Calculated properties

formula	symmetry	case	functional	result	lab value
Mg$_{3}$O$_{4}$Zn	C2/m	(100)-plane biaxial strain: +0.75%	r²SCAN	a 9.853 Å; lattice parameter b 3.006 Å; lattice parameter c 5.201 Å; calculated density 4.431 g/cc; avg. NN distance r$_{NN}$ 2.108 Å; shortest center-to-vertex distance in the O coordination polyhedron 2.100 Å	-
wurtzite magnesium selenide	P6$_{3}$mc	(11$\bar{2}$0)-plane biaxial strain: +0.75%	r²SCAN	a 4.238 Å; lattice parameter c 6.865 Å; calculated density 3.236 g/cc; avg. NN distance r$_{NN}$ 2.578 Å; shortest center-to-vertex distance in the Mg coordination polyhedron 2.578 Å; longest Mg–neighbour distance in the first coordination sphere 2.590 Å	unstrained MgSe (hexagonal, P63mc): a = 4.145, c = 6.723 Å; unstrained MgSe (phase not stated): density 4.21 g/cm³
lanthanum orthovanadate	I4$_{1}$/a	at 1.5 gigapascals	r²SCAN	a 5.182 Å; lattice parameter c 11.90 Å; calculated density 5.277 g/cc; avg. NN distance r$_{NN}$ 1.848 Å	-
Ag$_{2}$Br$_{2}$Cl$_{2}$Hg	C2	-	r²SCAN	a 8.433 Å; lattice parameter b 11.46 Å; lattice parameter c 5.987 Å; calculated density 5.146 g/cc; avg. NN distance r$_{NN}$ 2.581 Å; β (conventional cell) 133.8 degrees	-
AgBaS$_{2}$SeY	Cmcm	-	HSE	a 4.147 Å; lattice parameter b 14.01 Å; lattice parameter c 10.63 Å; calculated density 5.134 g/cc; avg. NN distance r$_{NN}$ 2.688 Å	-
CsH$_{2}$K	R3m	-	r²SCAN	a 4.138 Å; lattice parameter c 21.75 Å; calculated density 2.687 g/cc; avg. NN distance r$_{NN}$ 2.939 Å	-
Fe$_{2}$NiW	P4/mmm	at 2.5 gigapascals	r²SCAN	a 3.591 Å; lattice parameter c 3.640 Å; calculated density 12.53 g/cc; avg. NN distance r$_{NN}$ 2.539 Å; shortest center-to-vertex distance in the W coordination polyhedron 2.539 Å; longest W–neighbour distance in the first coordination sphere 2.557 Å	-
beta-silver aluminium oxide	-	(001)-plane biaxial strain: -3.6%	r²SCAN	a 5.199 Å; lattice parameter b 6.719 Å; lattice parameter c 5.602 Å; calculated density 5.663 g/cc; avg. NN distance r$_{NN}$ 1.891 Å; shortest center-to-vertex distance in the O coordination polyhedron 1.748 Å	AgAlO2 (Pna21): a = 5.431, b = 6.98, c = 5.375 Å (diffraction, on the paper's own axes)
Cs2SrSn2Se2S2	C2/m	-	r²SCAN	a 18.62 Å; lattice parameter b 4.153 Å; lattice parameter c 8.737 Å; calculated density 4.386 g/cc; avg. NN distance r$_{NN}$ 2.880 Å; β (conventional cell) 114.4 degrees	-
AlAsIn$_{5}$P$_{5}$	P3m1	-	r²SCAN	a 4.147 Å; lattice parameter c 20.36 Å; calculated density 4.550 g/cc; avg. NN distance r$_{NN}$ 2.515 Å	-
AlB$_{2}$N$_{3}$	I$\bar{4}$m2	at 4.5 gigapascals	r²SCAN	a 2.699 Å; lattice parameter c 11.84 Å; calculated density 3.489 g/cc; avg. NN distance r$_{NN}$ 1.641 Å; shortest center-to-vertex distance in the N coordination polyhedron 1.605 Å; longest N–neighbour distance in the first coordination sphere 1.612 Å	-
Hf2ZrIr6Pt3	C2/m	-0.75% biaxial strain in the (001) plane	r²SCAN	a 9.573 Å; lattice parameter b 5.597 Å; lattice parameter c 6.891 Å; calculated density 19.67 g/cc; avg. NN distance r$_{NN}$ 2.770 Å; shortest center-to-vertex distance in the Zr coordination polyhedron 2.772 Å	-
CdPbSSe	P6$_{3}$mc	at 1 gigapascals	r²SCAN+rVV10	a 4.065 Å; lattice parameter c 15.36 Å; calculated density 6.505 g/cc; avg. NN distance r$_{NN}$ 2.641 Å; mean distance d$_{avg}$ of the 4 nearest atoms from the Cd site 2.567 Å	-
CuPtW	P4/nmm	(110)-plane biaxial strain: +2%	r²SCAN	a 2.746 Å; lattice parameter c 11.47 Å; calculated density 17.02 g/cc; avg. NN distance r$_{NN}$ 2.625 Å; shortest center-to-vertex distance in the W coordination polyhedron 2.712 Å; longest W–neighbour distance in the first coordination sphere 2.961 Å	-
BaCl$_{3}$ISr	R3m	-	r²SCAN	a 5.028 Å; lattice parameter c 29.17 Å; calculated density 3.574 g/cc; avg. NN distance r$_{NN}$ 3.070 Å	-
Ag2HgSnS4	I-42m	-0.5% uniaxial strain along [001]	r²SCAN	a 5.768 Å; lattice parameter c 11.88 Å; calculated density 5.573 g/cc; avg. NN distance r$_{NN}$ 2.475 Å; shortest center-to-vertex distance in the Ag coordination polyhedron 2.543 Å; longest Ag–neighbour distance in the first coordination sphere 2.543 Å	unstrained Ag2HgSnS4 (orthorhombic): density 5.774 g/cm³ (calculated from lattice parameters, X-ray)
Au$_{5}$Mo	P2/m	-	r²SCAN	a 4.284 Å; lattice parameter b 4.076 Å; lattice parameter c 6.414 Å; calculated density 17.00 g/cc; avg. NN distance r$_{NN}$ 2.847 Å; average bond length from Mo to its 12 closest atoms 2.909 Å	-
BaK$_{2}$O$_{7}$Ta$_{2}$	I4/mmm	at 16 gigapascals	HSE	a 3.903 Å; lattice parameter c 20.79 Å; calculated density 7.229 g/cc; avg. NN distance r$_{NN}$ 2.071 Å; shortest center-to-vertex distance in the O coordination polyhedron 1.817 Å; longest O–neighbour distance in the first coordination sphere 2.119 Å	-
Cu$_{2}$Ni	P$\bar{3}$m1	ε_[11$\bar{2}$0] = +2.25%, uniaxial	r²SCAN	a 2.489 Å; lattice parameter c 6.117 Å; calculated density 9.258 g/cc; avg. NN distance r$_{NN}$ 2.483 Å; shortest center-to-vertex distance in the Ni coordination polyhedron 2.483 Å; longest Ni–neighbour distance in the first coordination sphere 2.549 Å	-
BrHSTl$_{2}$	P2$_{1}$/m	-	r²SCAN	a 6.610 Å; lattice parameter b 4.660 Å; lattice parameter c 9.398 Å; calculated density 6.375 g/cc; avg. NN distance r$_{NN}$ 2.396 Å; β (conventional cell) 110.1 degrees	-
Hf2Mn3Fe	R-3m	-1% uniaxial strain along [0001]	GGA-PBEsol	a 4.840 Å; lattice parameter c 11.98 Å; calculated density 11.84 g/cc; avg. NN distance r$_{NN}$ 2.563 Å; shortest center-to-vertex distance in the Mn coordination polyhedron 2.420 Å; longest Mn–neighbour distance in the first coordination sphere 2.437 Å	-
CsHg$_{2}$RbS$_{4}$Tl$_{2}$	P2	(001)-plane biaxial strain: +1%	r²SCAN	a 7.500 Å; lattice parameter b 5.838 Å; lattice parameter c 8.085 Å; calculated density 5.427 g/cc; avg. NN distance r$_{NN}$ 2.674 Å; shortest center-to-vertex distance in the Hg coordination polyhedron 2.342 Å	-
CaCdSi	P6$_{3}$/mmc	-	r²SCAN	a 4.482 Å; lattice parameter c 8.106 Å; calculated density 4.253 g/cc; avg. NN distance r$_{NN}$ 2.821 Å; shortest center-to-vertex distance in the Ca coordination polyhedron 3.287 Å; longest Ca–neighbour distance in the first coordination sphere 3.287 Å	-
C$_{4}$CuN$_{4}$Ni	Cmcm	-	r²SCAN+D3(BJ)	a 9.809 Å; lattice parameter b 9.859 Å; calculated density 2.573 g/cc; avg. NN distance r$_{NN}$ 1.300 Å; average bond length from Cu to its 4 closest atoms 1.929 Å	-
Cl$_{3}$Te	Cm	-	HSE06+D3	a 6.629 Å; lattice parameter b 11.81 Å; lattice parameter c 7.013 Å; calculated density 2.997 g/cc; avg. NN distance r$_{NN}$ 2.449 Å; β (conventional cell) 109.2 degrees	-
GaIn$_{3}$Sc$_{4}$Sr$_{4}$	I4mm	ε_[110] = -2%, uniaxial	GGA-PBEsol	a 6.845 Å; lattice parameter c 15.38 Å; calculated density 4.353 g/cc; avg. NN distance r$_{NN}$ 3.025 Å; shortest center-to-vertex distance in the In coordination polyhedron 2.933 Å; longest In–neighbour distance in the first coordination sphere 3.587 Å	-
Cd$_{4}$SeTe$_{4}$Zn	I$\bar{4}$m2	-	HSE	a 4.517 Å; lattice parameter c 32.05 Å; calculated density 5.607 g/cc; avg. NN distance r$_{NN}$ 2.744 Å; shortest center-to-vertex distance in the Cd coordination polyhedron 2.693 Å; longest Cd–neighbour distance in the first coordination sphere 2.829 Å	-
titanium disulphide	P6$_{3}$mc	(0001)-plane biaxial strain: +1.6%	r²SCAN+D3(BJ)	a 3.458 Å; lattice parameter c 11.52 Å; calculated density 3.117 g/cc; avg. NN distance r$_{NN}$ 2.428 Å; shortest center-to-vertex distance in the S coordination polyhedron 2.427 Å; longest S–neighbour distance in the first coordination sphere 2.431 Å	unstrained TiS2 (P-3m1): density 3.22 g/cm³ (293 K)
Mo$_{3}$Nb$_{4}$W$_{2}$	P$\bar{3}$m1	-	r²SCAN	a 4.544 Å; lattice parameter c 8.374 Å; calculated density 11.39 g/cc; avg. NN distance r$_{NN}$ 2.737 Å	-
SeV$_{2}$	P4/nmm	-	r²SCAN+D3(BJ)	a 3.129 Å; lattice parameter c 9.471 Å; calculated density 6.479 g/cc; avg. NN distance r$_{NN}$ 2.533 Å; average bond length from Se to its 5 closest atoms 2.524 Å	-
Al3As2Sb	I-4m2	at 4 GPa	r²SCAN	a 4.064 Å; lattice parameter c 17.21 Å; calculated density 4.119 g/cc; avg. NN distance r$_{NN}$ 2.465 Å; shortest center-to-vertex distance in the As coordination polyhedron 2.440 Å; longest As–neighbour distance in the first coordination sphere 2.443 Å	-
Ru$_{3}$Si$_{2}$Zn	P4/mmm	-	r²SCAN	a 2.914 Å; lattice parameter c 8.965 Å; calculated density 9.264 g/cc; avg. NN distance r$_{NN}$ 2.496 Å	-